C9H8MnO6 (P21): theory against experiment

Volume: measured: 10.21 Å³/atom (293 K, diffraction) | calculated: r2SCAN+rVV10 9.42 Å³/atom